Computed values

r²SCANh predicts that NaAg₇Cd₄Si₄S₁₆ (space group P1, triclinic) has a computed band gap of 2.27 eV.
an optimally tuned hybrid with spin-orbit coupling gives Sr2ZnMoO6 (space group P21/c) a computed band gap of 4.02 eV. Measurements on Sr2ZnMoO6 (I4/m) find a band gap of 2.7 eV (powder, diffuse reflectance).